* ordered ZnS₀.₈Te₀.₂ (I-4m2): PET-OMAD-S (machine-learned potential) elastic stiffness constant C44 41.28 GPa, Poisson's ratio (Hill) 0.307, longitudinal acoustic velocity (polycrystalline average) 4.875 km s⁻¹, vt (polycrystal) 2.574 km s⁻¹, Debye characteristic temperature from elastic data 311.4 K
* PdSi2 (Fm-3m), on the lattice of NiSi2: PBEsol (remark: without LO-TO splitting) maximum zone-center phonon frequency (no LO-TO splitting) 391 cm-1
* Y₂In (P6₃/mmc): GAM V/N 29 Å^3/atom; vs lab value: volume = 28.26 Å³/atom (diffraction)
* Zr2AlN (R-3m), on the lattice of Zr2InN: LDA electronic DOS in a window of about ±0.2 eV centered on the Fermi energy 0.403 states/eV per atom, average band velocity magnitude at EF 4.087 10⁵ m/s
* Ge₃SSe₅ (P3m1): rev-vdW-DF2 electronic DOS in a window of about ±0.2 eV centered on the Fermi energy 0.325 states/eV per atom
* Ta₂V₃Fe (R-3m): r2SCAN formation energy from the elements -0.1 eV/atom
* ZrPt₂Se₆ (P-3m1): rev-vdW-DF2 formation energy from the elements -0.7 eV/atom
* SrLa₂S₂F₄ (I4/mmm), +1% biaxial strain in the (001) plane, other dimensions held: HSE06 (remark: without LO-TO splitting) maximum zone-center phonon frequency (no LO-TO splitting) 369 cm-1